Simulation summary

Within r2SCAN, the (11-21) surface plane of hexagonal Zr6FeSn2 (P-62m) is found to have a surface energy per unit area of 1.63 J m⁻².
Within r2SCAN, monoclinic BaTl2Pb4 (C2/m) is found to have an enthalpy of formation of -0.27 eV per atom.
Within r2SCAN, orthorhombic Zn4MnSe4S (Imm2) is found to have a cell volume per atom of 22.5 Å^3/atom.
LiCaAlF6 (P-31c) (temperature: 300) was studied in Boltzmann equation in PET-MAD, on a structure that the potential relaxed and DFT didn't, where its isotropic average of the lattice thermal conductivity κ_l at room temperature from MLP-based BTE calculations equals 4.60 W/m·K, its MLIP-BTE lattice thermal conductivity κ_L in the best-conducting direction at room temperature equals 4.77 W/m·K, its phonon thermal conductivity κ_ph in the direction where it is lowest, from the Boltzmann equation with an ML potential at room temperature equals 4.51 W/m·K, its κ_L anisotropy (max/min) at room temperature from the phonon BTE with an ML potential equals 1.06, its orientation-averaged phonon thermal conductivity at room temperature excluding phonon-isotope scattering (BTE with MLIP force constants) equals 4.60 W/m·K and its avg. phonon linewidth/frequency (300 K, BTE, ML potential) equals 3.51 %. Experiment gives LiCaAlF6 (P-31c) a thermal conductivity of 5.5 W/(m K) (single crystal).
Within r2SCAN, orthorhombic ErFeC2 (Amm2) is found to have a cell volume per atom of 11.9 Å^3/atom.
ZrGa2 (Cmmm) was studied in r2SCAN, where its cell volume per atom equals 17.7 Å^3/atom. Experimentally, it has a volume of 17.69 Å³/atom (diffraction).
tetragonal Ta9VO25 (I-4) was studied in r2SCAN, where its enthalpy of formation equals -3.05 eV per atom.
V5Ge3 (P63/mcm) was studied in r2SCAN+rVV10, where its cell volume per atom equals 14.2 Å^3/atom. When V5Ge3 (P63/mcm) is measured, the volume is 14.23 Å³/atom (diffraction).